Compound, Symmetry, experimental value, Functional, Remark, Result
tetragonal TiAgSi2, P4/nmm, -, PET-OMAD-S (machine-learned potential), -, C44 75.43 GPa
Rh, Fm-3m, "C44 = 184 GPa (fcc, 300 K), Poisson's ratio = 0.26 (polycrystal, 295 K), longitudinal speed of sound = 6190 m/s, transverse speed of sound = 3.64 km/s (polycrystal), Debye temperature = 478 K (from the low-temperature heat capacity, on a sample of 99.98% purity)", LAK, -, C44 161.3 GPa; νH 0.251; longitudinal acoustic velocity (polycrystalline average) 5.847 km s⁻¹; polycrystalline transverse sound velocity 3.373 km s⁻¹; Debye temperature (elastic) 456.9 K
tetragonal ordered RbBr0.5I0.5, P4/mmm, -, PET-MAD-S 1.6+D3(BJ) (machine-learned potential), -, C44 8.41 GPa
tetragonal SmNiFeSn2, I-4m2, -, MACE-MPA-0 (machine-learned potential), -, C44 5.53 GPa; νH 0.423; longitudinal acoustic velocity (polycrystalline average) 3.402 km s⁻¹; polycrystalline transverse sound velocity 1.242 km s⁻¹; Debye temperature (elastic) 153.2 K
Cd3Zn3S5Se, P3m1, -, MACE-MPA-0 (machine-learned potential), -, C44 15.86 GPa; νH 0.336; longitudinal acoustic velocity (polycrystalline average) 4.216 km s⁻¹; polycrystalline transverse sound velocity 2.096 km s⁻¹; Debye temperature (elastic) 243.8 K
tetragonal sodium, I4/mmm, "Na (bcc, Im-3m): Poisson's ratio = 0.34 (298 K)", PET-OMat-S (machine-learned potential), -, C44 5.61 GPa; νH 0.351
L21-TiNi2Al, -, Debye temperature = 411 K (Heusler), PBEsol, -, C44 105.7 GPa; νH 0.326; longitudinal acoustic velocity (polycrystalline average) 6.540 km s⁻¹; polycrystalline transverse sound velocity 3.323 km s⁻¹; Debye temperature (elastic) 479.4 K
rhombohedral Cd6Se5Te, R3, -, bond-order (force field), -, C44 11.73 GPa
wurtzite indium antimonide, -, "InSb (F-43m): Poisson's ratio = 0.298 (isotropic average of measured elastic constants), longitudinal speed of sound = 3.8 km/s, transverse speed of sound = 1.91 km/s (293 K); InSb (zinc blende, F-43m): microindentation hardness = 225 kgf/mm² (20 g load, PMT-3 microhardness tester); InSb (zincblende, F-43m): Debye temperature = 200 K (from elastic constants)", PBE+D3(BJ), doubtful, C44 15.16 GPa; νH 0.307; calculated Vickers hardness (empirical relation) 2.775 GPa; longitudinal acoustic velocity (polycrystalline average) 3.428 km s⁻¹; polycrystalline transverse sound velocity 1.811 km s⁻¹; Debye temperature (elastic) 184.2 K
rhombohedral copper aluminum oxide, R3m, -, SevenNet-l3i5 (machine-learned potential), doubtful: the cell is unstable against strain in DFT, C44 8.31 GPa
tetragonal ordered In0.5Al0.5N, P4/mmm, -, MACE-MPA-0 (machine-learned potential), -, C44 157.0 GPa
tetragonal ordered InP0.5Sb0.5, P-4m2, -, PBE, doubtful, C44 29.49 GPa; νH 0.292; calculated Vickers hardness (empirical relation) 3.336 GPa; longitudinal acoustic velocity (polycrystalline average) 3.845 km s⁻¹; polycrystalline transverse sound velocity 2.085 km s⁻¹; Debye temperature (elastic) 219.9 K